First-principles data

Q: What does r2SCAN meta-GGA give for YDS (Y2Si2O7) (space group P21/m) (-2% biaxial strain parallel to (001))?
A: The a-axis length is 4.941 angstrom, the b lattice parameter is 7.912 angstrom, the c is 7.465 angstrom, the D_calc is 4.170 g/cc, the mean nearest-neighbor separation is 1.723 angstrom and the shortest center-to-vertex distance in the O coordination polyhedron is 1.600 angstrom.
Experimentally, Y2Si2O7 (P21/m) has a = 5.036, b = 8.065, c = 7.327 Å (single crystal, single-crystal X-ray diffraction, on the paper's own axes). Experimentally, unstrained Y2Si2O7 (phase not stated) has a density of 4.06 g/cm³.

Task: estimate the r2SCAN meta-GGA result for RbSeO2F (space group P21/m) (-1.6% biaxial strain parallel to (001)).
Answer: mean atomic volume 20 Å^3/atom

Q: What does r2SCAN meta-GGA give for Hg3Cd5S7Se (space group P3m1)?
A: The E_f is -0.6 eV per atom.

Q: What does HSE06 hybrid DFT give for GaB5P6 (space group P3m1) (-3% biaxial strain parallel to (10-10))?
A: The theoretical energy gap is 0.0 eV.

Q: What does SevenNet-0+D3(BJ) (machine-learned potential) give for CdZn3O4 (space group R-3m)?
A: The Hill-averaged shear modulus GH is 45.29 GPa, the VRH-averaged elastic modulus E is 125.1 GPa, the elastic stiffness coefficient c11 is 241.8 GPa, the elastic stiffness coefficient c12 is 151.1 GPa, the elastic stiffness coefficient c13 is 134.3 GPa and the elastic stiffness coefficient c33 is 262.6 GPa.

Task: estimate the HSE06 hybrid DFT result for L10 TiRh ([001] axis strained uniaxially by +1.5%).
Answer: mean Fermi velocity ⟨vF⟩ 5.665 10⁵ m/s

Q: What does DFT (PBEsol) give for Au6ZnGa (space group Cmmm) (strained +0.75% in shear between [010] and [100])?
A: The density of states within about 0.2 eV of the Fermi energy is 0.290 states/eV per atom, the elastic strain energy is 0.139 meV atom⁻¹ and the τ is 0.343 GPa.

Task: estimate the MACE-MPA-0 (machine-learned potential) result for Lu2SiSe (space group R-3m).
Answer: Hill-averaged shear modulus GH 42.89 GPa, VRH-averaged elastic modulus E 107.5 GPa, elastic stiffness coefficient c11 112.8 GPa, elastic stiffness coefficient c12 38.69 GPa, elastic stiffness coefficient c13 55.06 GPa and elastic stiffness coefficient c33 136.0 GPa

Q: What does r2SCAN meta-GGA give for WTeO6 (space group Cmmm) (-1.6% biaxial strain parallel to (100))?
A: The theoretical energy gap is 1.9 eV.

Task: estimate the r²SCAN+rVV10 result for HfZrSnS6 (space group R-3).
Answer: D_calc 4.676 g/cc, mean nearest-neighbor separation 2.562 angstrom, a-axis length 6.340 angstrom, c 35.55 angstrom and average nearest-neighbor distance at the 6-coordinate Zr site 2.571 angstrom

Task: estimate the DFT-LDA result for Mo2GaC MAX phase ([0001] axis strained uniaxially by -1.6%).
Answer: theoretical energy gap 0.0 eV
Experiment gives unstrained Mo2GaC (MAX phase, P63/mmc) a band gap of 0 eV (a metal, no gap).

Task: estimate the HSE06 hybrid DFT result for BaSb7O9 (space group P4/mmm).
Answer: E_f -0.9 eV per atom